1. GaMn2Mo in Fm-3m: DFT-PBEsol volume 12.3 Å³ per atom
2. PdCaPO6 in P312: PET-OMat-S (machine-learned potential) volume 11.7 Å³ per atom
3. TaWIr6 in P-6m2, -1% biaxial strain in the (0001) plane: DFT-r2SCAN volume 14.5 Å³ per atom
4. AlGaPd2Sr in I-4m2: DFT-r2SCAN volume 20.2 Å³ per atom
5. ZrHfSiP in P-6m2: HISS volume 18.9 Å³ per atom
6. Ir2ZrSiGe in I4mm, uniaxial strain ε = -3% along [001]: PET-MAD-S 1.6 (machine-learned potential) volume 15.8 Å³ per atom
7. spinel Mg2GeO4, at 10 GPa: DFT-HSE06 volume 9.5 Å³ per atom [lab value: Mg2GeO4 (Fd-3m) at ambient pressure: volume 10.01 Å³/atom (diffraction)]
8. V2ZrC in Cmcm, under biaxial strain of -2.4% in the (010) plane: DFT-PBEsol volume 12.2 Å³ per atom
9. Rb2UBr6 in Fm-3m: DFT-PBEsol volume 35.5 Å³ per atom
10. AlIn2Te4 in I-4: MS-B86bl volume 37.8 Å³ per atom
11. Sn4Ge2Se3Te3 in P2/m, +1% biaxial strain in the (001) plane: DFT (LDA) volume 26.6 Å³ per atom
12. CmPd3 in Pm-3m: rVV10 volume 18.5 Å³ per atom
13. NbSn3S3Se5 in P3m1, at 1 GPa: r2SCAN+D3(BJ) volume 22.9 Å³ per atom
14. Mg2P2O7 in P21/c: DFT-PBEsol volume 10.6 Å³ per atom [lab value: Mg2P2O7 (C2/m): volume 10.69 Å³/atom (diffraction)]
15. Zn2Sn3Te5 in R-3m, at 4 GPa: DFT-r2SCAN volume 26.6 Å³ per atom
16. cubic SnNi2U: rSCAN volume 16.5 Å³ per atom [lab value: volume 17.05 Å³/atom (diffraction)]